First-principles data

compound & space group & system & method & remark & result & observed \\
\hline
cubic GaMnMo4Se8 & F-43m & -2% biaxial strain in the (111) plane & DFT (PBEsol) & - & density of states within about 0.4 eV of the Fermi energy 0.453 states/eV per atom; near-EF spin polarization -71.34 %; maximum atom-resolved spin moment 2.661 μ_B; E_strain 6.887 meV per atom; mean in-plane stress (negative in compression) -2.767 GPa & - \\
Ti6Tl2O & Fm-3m & - & SevenNet-0 (machine-learned potential) & - & bulk elastic modulus 139 GPa & - \\
orthorhombic CdO4Pb2Zn & Imm2 & at 2.5 GPa & HSE06 hybrid DFT & - & calculated Eg^dir 2.536 eV; hole effective mass (harmonic mean over directions) 1.078 m₀ & - \\
1T-HfSe2 & P-3m1 & +4.5% uniaxial strain along [1-100] & HLE17 & - & hole effective mass (harmonic mean over directions) 0.316 m₀ & - \\
hexagonal GeSb4Te7 & P-3m1 & +4.5% shear strain between [0001] and [1-100] & SCAN0 & doubtful & calculated energy gap 1.07 eV & GeSb4Te7 (amorphous): optical gap 0.5 eV (film, optical transmission) \\
hexagonal AuMgP & P6_3/mmc & - & DFT (PBEsol) & - & cell volume per atom 18.0 A^3/atom & - \\
Ag12InSn2 & I4/m & - & r2SCAN meta-GGA & - & cell volume per atom 18.4 A^3/atom & - \\
orthorhombic HSScSe & Cmc2_1 & +1% biaxial strain in the (010) plane & r2SCAN+D3(BJ) & - & hole effective mass (harmonic mean over directions) 0.526 m₀; median optical transition energy 5.202 eV; E_strain 1.424 meV per atom; mean in-plane stress (negative in compression) 1.099 GPa & - \\
VSnS2Se2 & C2/m & - & HSE06 hybrid DFT & - & maximum atom-resolved spin moment 1.366 μ_B & - \\
NaCl-type SbU & - & - & rVV10 & - & heat of formation -0.26 eV/atom & formation enthalpy -138.1 kJ/mol (298.15 K, National Bureau of Standards selected thermochemical value) \\
hexagonal Co6PtRh & P-6m2 & - & HISS & - & magnetization M 1.65 Bohr magnetons per atom & - \\
orthorhombic AlIr4Ru8TaTi2 & Fmm2 & - & DFT (PBEsol) & - & cell volume per atom 14.0 A^3/atom & - \\